Formula, Space group, Case, measured, Functional, Remark, Result
Be2 S1 Te1, "I-42d, tetragonal", -, -, SG4, -, computed largest gap near E_F 1.948 eV; computed electronic gap between occupied and empty levels 1.948 eV
VMoO5, P4/n, -, band gap = 1.6 eV (photoacoustic spectroscopy), HSE06, doubtful, computed largest gap near E_F 2.472 eV
lanthanum yttrium lutetium oxide La3Y2LuO9, "P3m1, trigonal", -, -, HSE06, -, computed largest gap near E_F 5.249 eV; computed electronic gap between occupied and empty levels 5.249 eV
indium gallium phosphide In6GaP7, "Imm2, orthorhombic", "v_P^{0} center (site 1 of 4), 28-atom cell", -, HSE06, doubtful, computed largest gap near E_F 0.891 eV
Ag1 Br4 Cl2 Cu1 Rb2, "I4/mmm, tetragonal", "Cu_Ag^{0} center, 40-atom cell", -, r²SCANh, -, computed largest gap near E_F 2.747 eV
Ag1 H2 O5 S1, "P-1, triclinic", -, -, PBE0, "doubtful: the cells may be in different spin or electronic states, so their differences needn't come from the stated change", computed largest gap near E_F 4.705 eV
tetragonal zirconium dioxide, -, -, band gap = 5.8 eV (tetragonal), HSE03, -, computed largest gap near E_F 5.474 eV; computed electronic gap between occupied and empty levels 5.474 eV
rhombohedral indium(III) oxide, -, "Se_In center, 1 in 16", "undoped In2O3 (rhombohedral (corundum-type), from the matched diffraction card and hexagonal indexing, R-3c): optical gap = 3.08 eV (powder, UV-visible absorption)", LDA, -, computed largest gap near E_F 1.023 eV; computed electronic gap between occupied and empty levels 0.000 eV
C1 N1, "Pnnm, orthorhombic", -, -, DSH, -, computed largest gap near E_F 5.977 eV; computed electronic gap between occupied and empty levels 5.977 eV
magnesium zinc oxide Mg2ZnO3, "P-3m1, trigonal", "H_i^{0} center, 24-atom cell", -, PBEsol, -, computed largest gap near E_F 2.495 eV; computed electronic gap between occupied and empty levels 0.000 eV
layered lithium trititanate, -, "Nb_Ti center (site 3 of 3), 1 in 12", -, HSE06, -, computed largest gap near E_F 4.032 eV; computed electronic gap between occupied and empty levels 0.000 eV
monoclinic WO3, P21/c, "Mg substituting for W (site 1 of 2), 1 in 8", undoped WO3 (P21/c): band gap = 2.8 eV (approximate), HSE06, "doubtful: the moment doesn't fit the electron count, so bands are partly filled on this k-mesh", computed largest gap near E_F 1.232 eV; computed electronic gap between occupied and empty levels 0.000 eV; cell spin magnetic moment 3.5 μB; maximum site-projected spin moment 0.755 μB
β-selenium(IV) oxide, "Pmc2_1, orthorhombic", "H_O center (site 3 of 3), 1 in 16", -, HISS, doubtful, computed largest gap near E_F 2.182 eV
Ge3 N8 Si3, "P-6, hexagonal", -, -, LDA, -, computed largest gap near E_F 3.250 eV; computed electronic gap between occupied and empty levels 3.250 eV
tetragonal palladium(II) sulfide, -, -, band gap = 1.6 eV, B3LYP, -, computed largest gap near E_F 1.164 eV; computed electronic gap between occupied and empty levels 1.164 eV
tin aluminum oxide SnAl4O7, "Pmn2_1, orthorhombic", "Se_O center (site 4 of 4), 1 in 28", -, ωB97X, -, computed largest gap near E_F 9.180 eV; computed electronic gap between occupied and empty levels 9.180 eV
ilmenite NiTiO3, R-3, "Mo substituting for Ti, 7.14% Mo", -, HSE06, not the ground state; doubtful, computed largest gap near E_F 1.817 eV; computed electronic gap between occupied and empty levels 1.747 eV; cell spin magnetic moment 26 μB; maximum site-projected spin moment 1.714 μB
GaAl3As4, Cm, -, "Ga0.25Al0.75As (alloy, F-43m): band gap = 2.0 eV (300 K, indirect, Schottky barrier photoresponse)", DSH, -, computed largest gap near E_F 2.172 eV; computed electronic gap between occupied and empty levels 2.172 eV
cubic double perovskite strontium aluminum niobate, -, "Fe_Al center, 1 in 4", -, HSE06, -, computed largest gap near E_F 3.024 eV; computed electronic gap between occupied and empty levels 3.024 eV; cell spin magnetic moment 5 μB; maximum site-projected spin moment 4.160 μB
Al7 As4 Sb3, "Cm, monoclinic", -, "Al7 As4 Sb3 (alloy, F-43m): band gap = 1.64 eV (film, photocurrent spectrum)", HSE06, -, computed largest gap near E_F 1.372 eV; computed electronic gap between occupied and empty levels 1.372 eV
As3 Ga5 N1 P1, "Imm2, orthorhombic", -, -, HSE06, -, computed largest gap near E_F 0.872 eV; computed electronic gap between occupied and empty levels 0.872 eV
O7 Si2 Ti1 Y1, "C2, monoclinic", "H_O center (site 2 of 4), 14.3% H", -, HSEsol, -, computed largest gap near E_F 3.728 eV; computed electronic gap between occupied and empty levels 2.171 eV; cell spin magnetic moment 2 μB; maximum site-projected spin moment 1.361 μB
Na-Li-Ca-Bi compound Na2Li2CaBi2, "R-3m, rhombohedral", "P_Bi center, 1 in 8", -, r²SCAN+SOC, -, computed largest gap near E_F 0.402 eV; computed electronic gap between occupied and empty levels 0.402 eV
cadmium zinc telluride Cd3Zn4Te7, "P1, triclinic", -, -, HSE06, -, computed largest gap near E_F 1.819 eV; computed electronic gap between occupied and empty levels 1.819 eV